Simulation summary

Task: estimate the GW (G0W0 from PBE) result for ZnTe (F-43m).
Answer: calculated band gap 2.28 eV
Experiment gives it a band gap of 2.26 eV.

Q: What does GGA-PBEsol give for β-cristobalite silica (I-42d)?
A: The hole eff. mass (directional harmonic avg.) is 3.374 m₀, the G_Hill is 29.05 GPa, the isotropic Young's modulus in the Voigt–Reuss–Hill (VRH) scheme is 61.42 GPa, the C11 is 82.80 GPa and the C12 is -39.10 GPa.
Experimentally, SiO2 (amorphous) has a shear modulus of 30 GPa (quartz fiber) and a Young's modulus of 73.1 GPa (293 K).